Calculated properties

Heusler VRu2Ga, neutral vanadium on the gallium site, relative to the pure elements, supercell of 32 atoms | SOGGA (remark: doubtful: it includes the strain energy of another functional's geometry) | E_form: 0.57 eV
NiAl4 in I4/mmm, (110) slab, t_film = 3.9 Å | EAM (force field) | surface energy σ: 1.28 J/m2
Hf3Zn2 in P4/mmm | MVS | calculated E_gap: 0.00 eV
SrNi4O8 in R-3m | DFT-LDA (remark: doubtful: it includes the strain energy of another functional's geometry) | E_f: -1.49 eV per atom
A15 V3Au in Pm-3n, point defect Lu_{Au}, 1 out of 8 | GGA-PBEsol | substitution energy: 2.14 eV
FrLiPo in P4/nmm, (100) slab, t_film = 10.3 Å | GGA-PBEsol | calculated lowest direct band-gap energy E_dir: 1.353 eV
GdZnPO in R-3m, (11-20) surface, 5.8 Å film | HSE06 hybrid DFT | calculated E_gap: 1.83 eV
VCo4Al5 in P4/mmm, (110) slab, t_film = 7.9 Å | HSE06 hybrid DFT | work function: 4.54 eV
Ag in Fm-3m, W substituting for Ag, 1 in 27 | MACE-MPA-0 (machine-learned potential) | substitution energy: 3.43 eV
h-yttrium indate, point defect W_{Y} (site 2 of 2), 1 out of 6 | TASK (remark: doubtful) | cell spin magnetic moment: 2.438 Bohr magnetons | largest local spin magnetic moment μ_spin: 1.902 Bohr magnetons
MgSnSi2O6 in R3, freestanding sheet, 2L | r2SCAN+D3(BJ) (remark: doubtful) | ionization potential (IP): 3.77 eV
ScInSe2 in R-3m, (11-20) slab, t_film = 7.7 Å | HSE06 hybrid DFT | surface energy σ: 0.49 J/m2
MoB, (100) film, about 8 Å thick, with W for the outermost Mo | optB86b-vdW | D(E) averaged from about 0.2 eV below to about 0.2 eV above E_F: 0.587 states/eV per atom
MgBeZn2Te4 in P3m1, point defect Al_{Zn} (site 1 of 2), 1 out of 8 | GGA-PBEsol | calculated widest gap in the density of states around E_F: 1.413 eV | calculated energy of the lowest unoccupied state relative to the highest occupied state: 0.000 eV
CuSO4, neutral Cu vacancy in a sheet, 24-atom cell, from the pure elements | TM (remark: doubtful: it includes the strain energy of another functional's geometry) | E_form: 1.72 eV
La2Cu3ZnSn4 in P-4m2 | MS2 | volume per atom: 21.2 Å^3/atom
TaCo3 in I4/mmm, (100) slab, t_film = 3.6 Å | HSE12s | net magnetic moment μ: 1.04 μB/atom
YCu4As2 in P42/mnm | GGA-PBEsol | single-crystal elastic constant C33: 208.4 GPa | single-crystal elastic constant C44: 47.70 GPa | ν_H: 0.326 | longitudinal sound velocity v_l (polycrystalline): 4.892 km/s | isotropic aggregate V_S: 2.487 km/s | Debye temperature from elastic constants: 336.5 K
Ti4CoBi2 in I4/mcm, (101) surface, 4.4 Å film | r2SCAN meta-GGA (remark: doubtful: it includes the strain energy of another functional's geometry) | surface energy σ: 1.42 J/m2
SnB2O3F2 in P31m | mBEEF (remark: doubtful: it includes the strain energy of another functional's geometry) | E_f: -2.52 eV per atom
Ca3Pd2In3Ge in P-62m, (10-10) slab, t_film = 6.6 Å | HSE06 hybrid DFT | work function: 2.93 eV
HfTiMoSi6 in P2, vanadium dopant on a hafnium site, 1 out of 4 | r2SCAN meta-GGA | cell parameter a: 4.722 angstrom | lattice parameter b: 6.533 angstrom | lattice constant c: 4.732 angstrom | mean dopant–neighbour distance over the 10 closest atoms: 2.619 angstrom | lattice volume change on a per-atom basis: -2.041 %
Mg2In3MnS8 in R-3m, neutral point defect V_{Mg}, 28-atom host supercell | GGA-PBEsol | D(E) averaged from about 0.4 eV below to about 0.4 eV above E_F: 0.194 states/eV per atom | spin polarization near the Fermi level: 13.32 % | cell spin magnetic moment: 6 Bohr magnetons | largest local spin magnetic moment μ_spin: 2.870 Bohr magnetons
Cs2MoBr6 in Fm-3m | PBEsol+DMFT | largest local d moment surviving at long times in the paramagnet: 1.914 Bohr magnetons | largest instantaneous d-shell moment m_inst: 2.343 Bohr magnetons
LiNi2P2 in I4/mmm, point defect Mg_{Li}, 1 out of 5 | HSE06 hybrid DFT (remark: doubtful: it includes the strain energy of another functional's geometry) | substitution energy: 0.02 eV
NiBiSe in P213 | r2SCAN meta-GGA | cell parameter a: 6.219 angstrom | crystal density: 9.572 g/cm3 | mean nearest-neighbour (NN) spacing: 2.545 angstrom | smallest interatomic separation: 2.486 angstrom [measured: a = 6.214 Å]
V4Cr5 in I4/mmm, (110) slab, t_film = 6.1 Å | DFT-LDA (remark: doubtful: it includes the strain energy of another functional's geometry) | surface energy σ: 3.43 J/m2
MoPt4 in I4/mmm, (110) slab, t_film = 3.9 Å | GGA-PBEsol | surface energy σ: 2.52 J/m2
Pt8Sn in I4/mmm, (100) slab, t_film = 8.4 Å | HSE06 hybrid DFT | work function: 5.26 eV
GdNiAl in P-62m, (10-10) surface, 17.7 Å film | r2SCAN meta-GGA | D(E) averaged from about 0.2 eV below to about 0.2 eV above E_F: 0.676 states/eV per atom | spin polarization near the Fermi level: 19.88 % | largest local spin magnetic moment μ_spin: 7.292 Bohr magnetons
TiCo2Al5 in I4/mmm | GGA-PBEsol | D(E) averaged from about 0.4 eV below to about 0.4 eV above E_F: 0.497 states/eV per atom
Ba2Pt, (11-20) film, about 9 Å thick | r2SCAN meta-GGA | work function: 2.26 eV